Simulation summary

Crystal & Space group & Case & experiment & Theory & Remark & Net magnetic moment [μB per atom] \\
\hline
MoSnO4 & Cmmm & +2.4% shear strain between [010] and [100] & - & PBE & - & 0.0 \\
F2 Fe1 O2 Sb1 & C2/c, monoclinic & - & - & BLYP+U & - & 0.0 \\
Ba3CrO5 & I4/mcm & - & - & r2SCAN & - & 0.0 \\
O3-type potassium chromite & - & - & - & r2SCAN & not the ground state & 0.8 \\
La2FeScO6 & P4/mmm & - & - & r2SCAN & - & 0.4 \\
Fe2NiO3 & C2/m & - & - & PBE+U & - & 0.0 \\
In6Cr2PtO8 & R-3m & - & - & PBE+U & - & 0.4 \\
KLaV2O6 & P4/mmm & - & - & HSE03 & - & 0.2 \\
Cu2CoNi & Fm-3m & at 6 GPa & - & PBEsol & - & 0.5 \\
As1 Cr1 O4 Rb1 & P-1, triclinic & - & - & PBE+U & - & 0.6 \\
Cr1 Hf3 N4 & Pm-3m, cubic & on the lattice of Hf3TiN4 & - & PBE & - & 0.4 \\
Fe2 Ni1 Pt1 & Pmm2, orthorhombic & - & - & r2SCAN & - & 1.8 \\
LiFeO$_2$ (lithium iron dioxide) & Fd-3m, cubic & - & - & PBE+U & - & 1.2 \\
CoZnTe2 & R3m & - & - & PBE & - & 0.4 \\
Ba3 O9 Ru2 Ta1 & P4/mmm, tetragonal & - & - & r2SCAN & not the ground state & 0.2 \\
MnTe & Cmc21 & +1.5% uniaxial strain along [010] & - & RPBE & - & 0.0 \\
Br2 N2 Nb1 Ru1 & P-6m2, hexagonal & - & - & PBEsol & - & 0.6 \\
F6 Mn1 W1 & R-3, rhombohedral & -0.8% biaxial strain in the (0001) plane & - & PBE & - & 0.4 \\
PdNi & R-3m & - & - & rVV10 & - & 0.5 \\
Co1 Fe2 Pd5 & P4/mmm, tetragonal & +1.5% biaxial strain in the (100) plane, other dimensions held & - & WC & - & 1.2 \\
Ga2 Pd2 Sm1 & I4/mmm, tetragonal & -2% biaxial strain in the (110) plane & - & LDA (VWN) & - & 1.2 \\
BaCaFeNbO6 & F-43m & on the lattice of SrCaFeNbO6 & - & r2SCAN & - & 0.2 \\
Co4 Fe3 Pt1 & Cmmm, orthorhombic & - & - & PBEsol & - & 1.9 \\
Co1 Fe1 K2 Se4 & C2, monoclinic & +2.4% biaxial strain in the (001) plane, other dimensions held & - & PBE & - & 0.1 \\
Co1 Fe1 Ga2 & P4/mmm, tetragonal & - & - & PBE & - & 0.1 \\
Nb1 O8 V3 & Pmmm, orthorhombic & - & - & PBEsol & - & 0.3 \\
Fe1 Hf1 O6 Sr2 & Fm-3m, cubic & - & - & LDA & - & 0.2 \\
B20 manganese silicide & P2$_1$3, cubic & - & saturation moment per atom 0.2 μB (below Curie temperature) & PBEsol & - & 0.5 \\
L21 Ni$_2$MnSb & - & - & saturation moment per atom 0.8175 μB (low-temperature magnetization) & r2SCAN & - & 1.0 \\
Ag1 F5 Mn1 & Immm, orthorhombic & - & - & r2SCAN & - & 0.4 \\
CrOBr & - & sheet, -3% biaxial strain in its plane & - & PBE & - & 1.0 \\
TiBi2FeO6 & C2/m & - & - & LDA+U & doubtful & 0.4 \\